Simulation summary

PBEsol+U predicts that a sheet of WMoO6 has a hole mass (harmonic mean over directions) of 1.221 m_e. r2SCAN+rVV10 predicts that monoclinic Li2TaNbO6 in C2/c, No. 15 has an energy relative to the C2 order of -0.068 meV/atom. LDA gives trigonal LuAgZnP2 in P3m1, No. 156 (remark: doubtful: the gap is so narrow that the bands may be inverted) a hole mass (harmonic mean over directions) of 0.153 m_e. SCAN predicts that cubic Hf2SiN4 in Fd-3m, No. 227 (+2% (111) biaxial strain) has a calculated band gap of 0.00 eV. rev-vdW-DF2 gives monoclinic NbReSe2Te2 in P2/m, No. 10 an energy of formation of -0.30 eV/atom. SevenNet-l3i5 (machine-learned potential) gives tetragonal Ba2ZrSnO6 in P4/mmm, No. 123 an energy of formation of -2.72 eV/atom. HSE06@PBE gives orthorhombic zinc gallium sulfide in Ama2, No. 40 a calculated band gap of 2.44 eV. PBE predicts that tetragonal PbHfO2S in P4/mmm, No. 123 (external pressure of 12 GPa) (remark: doubtful) has a hole mass (harmonic mean over directions) of 0.184 m_e. SevenNet-0 (machine-learned potential) predicts that trigonal Al4PAs2Sb in P3m1, No. 156 has a shear modulus (Hill average) of 26.26 GPa, a Young's modulus (Hill average) of 69.50 GPa, an elastic constant C11 of 102.9 GPa, an elastic constant C12 of 48.21 GPa, an elastic constant C13 of 40.87 GPa and an elastic constant C33 of 124.9 GPa. When GeS0.25Se0.75 (alloy, Pnma) is measured, the band gap is 1.27 eV (nanostructure, diffuse reflectance). GW (G₀W₀@PBEsol) predicts that monoclinic Ge4SSe3 in Pm, No. 6 has a calculated band gap of 1.03 eV. r2SCAN+rVV10 gives PtPb4C4Sn in P3m1 (remark: doubtful: it includes the strain energy of another functional's geometry) an energy of formation of 1.10 eV/atom. PBEsol gives Ba3Pb2 in P43212 (remark: doubtful: the gap is so narrow that the bands may be inverted) a hole mass (harmonic mean over directions) of 0.742 m_e. PBEsol gives orthorhombic GeSi3O8 in Fmm2, No. 42 (external pressure of 3 GPa) (remark: doubtful) a hole mass (harmonic mean over directions) of 1.608 m_e. PET-OMat-S (machine-learned potential) gives hexagonal Cd3BiNAs2 in P-6m2, No. 187 a volume of 27.3 Å³/atom. PET-OMat-S (machine-learned potential) gives rhombohedral In2PSb in R-3m, No. 166 (+3% biaxial strain parallel to (0001), zero out-of-plane strain) an energy relative to the unstrained cell of 15.33 meV/atom and a mean in-plane stress, positive in tension of 3.037 GPa. PBEsol predicts that Cs2HgTe2 in Pbam (on the lattice of Cs2HgSe2) (remark: without LO-TO splitting) has a top optical phonon of 216 cm-1. r2SCAN+rVV10+SOC gives Sn3C3Si2 in P3m1 an energy of formation of 0.58 eV/atom. PBEsol gives cubic TiMoCo4 in F-43m, No. 216 (+0.5% [111] uniaxial strain) a lattice constant a of 6.555 Å, a density of 8.951 g/cm³, a mean distance to the nearest neighbour of 2.442 Å, a shortest distance from Co to its first shell of neighbours of 2.304 Å, a longest distance from Co to its first shell of neighbours of 2.331 Å and a mean transverse strain of -0.129 %. PBE gives Ag3CuIn2Sn2 in Pm (+1.6% biaxial strain in the (100) plane) a calculated band gap of 0.00 eV. r2SCAN gives trigonal LaAlInN3 in P3m1, No. 156 a volume of 12.9 Å³/atom. MACE-MPA-0 (machine-learned potential) gives Sr2GaSbO6 in P4/mcc a volume of 12.8 Å³/atom. LDA predicts that hexagonal LaRu3GeSi in P6/mmm, No. 191 has a density of states within about 0.4 eV of the Fermi level of 0.860 states/eV per atom. PBEsol predicts that rhombohedral K4PtNi in R-3m, No. 166 (-1% [1-100] uniaxial strain) has a volume of 35.8 Å³/atom. PBEsol predicts that rhombohedral AuGaSeTe in R3m, No. 160 (-0.5% (0001) biaxial strain) has a density of states within about 0.2 eV of the Fermi level of 0.190 states/eV per atom, a mean Fermi velocity of 4.219 10⁵ m/s, an energy relative to the unstrained cell of 0.588 meV/atom and a mean in-plane stress, positive in tension of -0.662 GPa. PET-OMat-S (machine-learned potential) predicts that hexagonal TaV4N5 in P-6m2, No. 187 has a bulk modulus of 346 GPa. MACE-MPA-0 (machine-learned potential) predicts that orthorhombic RuCuGa4 in Pmmm, No. 47 (+0.75% (001) biaxial strain) has an energy relative to the unstrained cell of 0.779 meV/atom and a mean in-plane stress, positive in tension of 1.037 GPa. PBEsol predicts that hexagonal ScIn2AlO6 in P-6m2, No. 187 has a mean electron mass of 0.27 m_e. PBE gives rhombohedral ScGaZnO4 in R3m, No. 160 (-1.5% [11-20] uniaxial strain) an energy relative to the unstrained cell of 1.534 meV/atom and a uniaxial stress, positive in tension of -2.674 GPa. Experiment gives MgZn2O3 (alloy, P63mc) a band gap of 3.99 eV (film, optical transmission). PBE gives MgZn2O3 in Cm a calculated band gap of 1.52 eV. r2SCAN gives monoclinic Al5Co2MnPtNi in Pm, No. 6 a net moment of 0.32 μB/atom. PBEsol gives a sheet of BiInSe3 (+3% biaxial strain in its plane) a mean distance to the nearest neighbour of 2.808 Å, a height between the outermost atoms of 6.426 Å, a shortest distance from Se to its first shell of neighbours of 2.694 Å and a longest distance from Se to its first shell of neighbours of 3.061 Å. When Be (P63/mmc) is measured, the volume is 8.11 Å³/atom (diffraction). PBEsol predicts that hexagonal beryllium in P63/mmc, No. 194 has a volume of 7.8 Å³/atom.